Calculated properties

At the r2SCAN+D3(BJ) level, cubic CsPbCl3 (space group Pm-3m) shows a conduction-band effective mass of 0.27 m_0.
At the Stillinger-Weber (force field) level, a sheet of W2Se3S (in-plane ε_xx = ε_yy = +2%) (remark: without LO-TO splitting) shows a highest-frequency Γ mode without LO–TO splitting of 456 cm^-1.
At the LDA level, PbSnO2 (space group I-4m2) (remark: doubtful: it includes the strain energy of another functional's geometry) shows a formation energy of -1.52 eV per atom.
According to MACE-MPA-0 (machine-learned potential), MnFeCoNi (space group Pmm2) (remark: not the ground state) has a lowest zone-centre optic mode frequency (negative when imaginary) of 136.5 cm^-1.
At the PBE+U level, TiRuFe2O6 (space group R3) shows a largest atomic spin magnetic moment of 4.046 μ_B.
According to GGA-PBEsol, β-gallium nitride (remark: without LO-TO splitting) has a highest-frequency Γ mode without LO–TO splitting of 577 cm^-1. In the lab, it shows a highest zone-centre phonon of 552 cm⁻¹.
According to HSE, a sheet of tungsten molybdenum selenide WMoSe4 (in-plane ε_xx = ε_yy = +1%) has a computed band gap of 1.85 eV.
At the PBE+U level, the silver chromium oxide AgCr5O8 (space group No. 53) shows a volume per atom of 11.4 Å^3/atom.